First-principles data

orthorhombic Yb4SiSe3 (Pmmm); DFT-r2SCAN; mean atomic volume: 24.7 Å³ per atom
monoclinic InZnPd2Pt4Mg8 (P2/m); DFT-HSE06; mean atomic volume: 16.5 Å³ per atom
monoclinic C6H4Br2O2Se (Pc), at p = 2 GPa; HSE06+D3(BJ); mean atomic volume: 12.2 Å³ per atom [experiment: C6H4Br2O2Se (Pc) at ambient pressure: volume 13.96 Å³/atom (120 K, diffraction)]
orthorhombic sodium peroxide (Cmce); DFT (LDA); mean atomic volume: 12.2 Å³ per atom [experiment: NaO (P-62m): volume 12.40 Å³/atom (diffraction)]
ScInGaAlO6 (R3); SevenNet-0+D3(BJ) (machine-learned potential); mean atomic volume: 10.5 Å³ per atom
C16H6S6 (C2/c), at 3 GPa; r2SCAN+D3(BJ)-ATM; mean atomic volume: 11.1 Å³ per atom [experiment: C16H6S6 (C2/c) at ambient pressure: volume 12.73 Å³/atom (160 K, diffraction)]
NaBiS2 (Pmmn); PET-MAD-S 1.6+D3(BJ) (machine-learned potential); mean atomic volume: 23.3 Å³ per atom
tetragonal TiGeO4 (I-4); MACE-MPA-0+D3(BJ) (machine-learned potential); mean atomic volume: 19.6 Å³ per atom